Calculated properties

According to evGW0, gallium aluminum nitride (GaAl2N3) [Cmc21] has a computed bandgap energy of 5.5 eV. Experiment gives GaAl2N3 (alloy, P63mc) a band gap of 4.87 eV (film, optical transmittance and reflectance).

According to r2SCAN, a (11-20) slab of α-HgS has a surface energy γ of 0.2 J m-2.

According to r2SCAN+U, copper zinc nickel oxide (Cu2ZnNiO4) [P2/c] has a bulk modulus of 171 GPa.

At the HSE06 level, CMg2N4Sn [P-3m1] shows a computed bandgap energy of 4.0 eV.